According to HSE06, Cu2HgTiS4 (space group I-42m) has a volume of 20.4 Å^3/atom.
According to GFN1-xTB (tight binding), Bi3SbTe6 (space group R-3m) (R-3m order with 17% unlike pairs) has a volume of 30.1 Å^3/atom.
According to PBEsol, Mg5HgS4Se2 (space group P3m1) (-3% isotropic strain within the (11-20) plane) has a volume of 23.6 Å^3/atom.
According to rVV10, 2H-TaSe2 (space group P63/mmc) has a volume of 23.1 Å^3/atom. In experiments on it, the volume is 21.58 Å³/atom (diffraction).
At the SevenNet-0 (machine-learned potential) level, In3Ga4Sb3As4 (space group R3m) (pressurized to 1.5 GPa) shows a volume of 28.0 Å^3/atom.
At the rev-vdW-DF2 level, In2GeF4 (space group I4/mmm) shows a volume of 17.5 Å^3/atom.
According to r2SCAN, Pb2GaO3Br (space group P4/nmm) (pressurized to 9 GPa) has a volume of 15.4 Å^3/atom.
According to HSE06, SrCaNI (space group P-6m2) (P3m1 site ordering, fraction of unlike pairs = 100%) has a volume of 24.8 Å^3/atom.
At the r2SCAN level, Cu10AlIn (space group P-62m) (+2% isotropic strain within the (0001) plane) shows a volume of 12.8 Å^3/atom.
At the LDA level, Ga3Se2 (space group R-3m) shows a volume of 19.8 Å^3/atom.
According to GFN1-xTB (tight binding), ZrW4Se10 (space group P-3m1) has a volume of 19.2 Å^3/atom.
At the r2SCAN level, AgCu2I4 (space group P-42m) (pressurized to 1 GPa) shows a volume of 31.2 Å^3/atom.